r²SCAN gives FeIr (space group R-3m) a net magnetic moment μ of 0.00 μB per atom.

GGA-PBEsol predicts that EuSrTi2O6 (space group I-42m, no. 121) ((100) in-plane biaxial strain of -1%) (remark: doubtful) has a N(E) within ~0.2 eV of E_F of 0.572 states/eV per atom and an electron spin polarization in an energy window around E_F of 68.33 %.

In experiments on AgCrSe2 (ordered layered phase, R3m), the band gap is 0.5 eV (single crystal, optical conductivity from reflectivity). WC predicts that AgCrSe2 (space group R3m) (spins ferromagnetic) has a theoretical energy band gap of 0.32 eV.

r2SCAN+rVV10 predicts that Ta2CSi (space group R-3m, no. 166) has a theoretical energy band gap of 0.00 eV.